Calculated properties

Compound, Space group, System, experiment, Method, Remark, Result
Cd2Hg4Se3S3, P1, -, -, M06-SX, -, calculated minimum direct band gap 0.767 eV
Sc2SnTe, I-42d, -, -, HSE06, -, calculated minimum direct band gap 0.864 eV; hole effective mass m_h* harmonically averaged over directions 0.819 m₀
C7H10O5, P1, at 3 GPa, -, optB88-vdW, -, calculated minimum direct band gap 4.853 eV
anatase titanium dioxide, I4_1/amd, "+1.12% shear, axes [001] and [100]", "unstrained TiO2 (anatase, I41/amd): smallest direct gap = 3.98 eV (experiment quoted from earlier work)", GFN1-xTB (tight binding), -, calculated minimum direct band gap 1.781 eV
Ga3AlBAs5, R3m, lattice fixed to that of Ga3AlBP5, -, HSE06, -, calculated minimum direct band gap 0.963 eV
CaCoF5, C2/m, "-3% (001) biaxial strain, out-of-plane dimension fixed", -, r2SCAN, "doubtful: a control may not isolate what it is meant to, or may not be quite as described", calculated minimum direct band gap 1.228 eV
cinnabar mercury telluride, -, -1.2% [0001] uniaxial strain, "unstrained HgTe (F-43m): band gap = 0 eV (a semimetal, at an unstated temperature)", LDA, -, calculated minimum direct band gap 0.760 eV
HfO3, Cmcm, biaxially strained by +1% in the (010) plane, -, HSE06+D3(BJ), -, calculated minimum direct band gap 5.526 eV; 50th-percentile optical transition energy 11.88 eV
BaTi2O5, Pnma, -0.75% biaxial strain in the (100) plane, -, evGW@r²SCAN, -, calculated minimum direct band gap 5.783 eV
PbMgSe2, Pmc21, -, -, OFR2, -, calculated minimum direct band gap 2.178 eV
2H-molybdenum ditelluride, -, -, smallest direct gap = 1.06 eV (spectroscopic ellipsometry), LAK, -, calculated minimum direct band gap 1.137 eV
SrCaTe4, P4/nbm, +1.6% uniaxial strain along [110], -, HSE06, -, calculated minimum direct band gap 1.737 eV; strain energy 2.337 meV per atom; tension-positive uniaxial stress 1.431 GPa
magnesium metagermanate, P2_1/m, -, "MgGeO3 (Pbca): optical gap = 5.68 eV (polycrystal, 295 K, diffuse reflectance)", DD-RSH-CAM, -, calculated minimum direct band gap 7.632 eV
AgMgPS2O2, C2, -, -, GW (G0W0 from r²SCAN), -, calculated minimum direct band gap 4.980 eV
Ba4Sr3MgGe4, Pm, -, -, HSE06, -, calculated minimum direct band gap 0.502 eV
LaWN3, C2/m, -, LaWN3 (R3c): smallest direct gap = 2.2 eV (powder), r2SCAN, -, calculated minimum direct band gap 0.572 eV
Li5BiO5, C2/m, -, -, HSE06, -, calculated minimum direct band gap 3.514 eV
TiSn2S2Se4, P3m1, under 3 GPa pressure, -, HSEsol, -, calculated minimum direct band gap 0.829 eV; 50th-percentile optical transition energy 4.072 eV
MgHg3STe3, Amm2, -, -, HSEsol, -, calculated minimum direct band gap 0.166 eV
CuGaTeS, Cc, -1% biaxial strain in the (001) plane, -, B3PW91, -, calculated minimum direct band gap 1.957 eV
Na2YBiTe4, P2/m, -, -, N12-SX, -, calculated minimum direct band gap 2.167 eV; hole effective mass m_h* harmonically averaged over directions 0.349 m₀
KBe2BO3F2, R-3c, -, KBe2BO3F2 (R32): optical gap = 8.43 eV (UV absorption edge), rSCAN, -, calculated minimum direct band gap 6.939 eV
Li2GeI4, I4/mmm, -, -, rev-vdW-DF2, -, calculated minimum direct band gap 0.973 eV
Ge8H19AlCl2N2, P21, -, -, DD-RSH-CAM+SOC, -, calculated minimum direct band gap 5.770 eV